Calculated properties

GGA-PBEsol run on La2NiC2 [I4/mmm] finished: bulk modulus = 99 GPa
GGA-PBEsol run on TiGeO4 [I-4m2], -3.6% biaxial strain in the (110) plane finished: softest optical mode frequency at q = 0 (negative if unstable) = 170.2 cm-1, ε∞ (isotropic average) = 5.322, orientationally averaged refractive index in the long-wavelength limit = 2.307
r2SCAN meta-GGA run on CdBe4S2Se3 [No. 44] finished: static dielectric constant κ = 8.6
GGA-PBEsol run on Au2CdSnSeSTe2 [Cm] finished: D(E) averaged from about 0.2 eV below to about 0.2 eV above EF = 0.112 states/eV per atom
GGA-PBEsol run on Ta4Nb4NiPd3 [No. 107] finished: average volume per atom = 16.2 Å³ per atom
r2SCAN meta-GGA run on MgSe [No. 160], +3% uniaxial strain along [1-100], other dimensions held finished: softest optical mode frequency at q = 0 (negative if unstable) = 54.21 cm-1, ε∞ (isotropic average) = 4.238, orientationally averaged refractive index in the long-wavelength limit = 2.059 [expt.: unstrained MgSe (phase not stated): refractive index 2.44 (at 589 nm); unstrained MgSe (rock-salt, Fm-3m): electronic permittivity 5.95]
optB88-vdW run on isokite (CaMgPO4F), +3.38% shear strain between [100] and [010] finished: calculated band gap = 5.93 eV
LDA (VWN) run on Zr3S4Te2 [No. 156] finished: calculated band gap = 0.00 eV
PET-OMAD-S (machine-learned potential) run on MoNbCu3Al3 [No. 99] finished: average volume per atom = 14.0 Å³ per atom
N12 run on Pt7Au [Fm-3m] (remark: doubtful) finished: D(E) averaged from about 0.2 eV below to about 0.2 eV above EF = 1.574 states/eV per atom
r2SCAN meta-GGA run on antiperovskite Ti3AlC finished: D(E) averaged from about 0.2 eV below to about 0.2 eV above EF = 0.560 states/eV per atom
v2-sregTM run on NaCl-type SrO, -1.6% uniaxial strain along [111] finished: calculated band gap = 3.21 eV [expt.: unstrained SrO (Fm-3m): band gap 6.0 eV]
GGA-PBEsol run on SnC7Si4 [P1] finished: D(E) averaged from about 0.4 eV below to about 0.4 eV above EF = 0.127 states/eV per atom
HSE06 hybrid DFT run on BaYAuTe3 [No. 11], on the lattice of BaScAuTe3 finished: calculated direct gap Eg,dir = 0.898 eV
HSE06 hybrid DFT run on InGa3Al2N6 [No. 8] finished: calculated direct gap Eg,dir = 2.820 eV
PET-OMAD-S (machine-learned potential) run on B19′ NiTi, -1% uniaxial strain along [100] finished: average volume per atom = 13.2 Å³ per atom [expt.: unstrained NiTi (P21/m): volume 13.70 Å³/atom (diffraction)]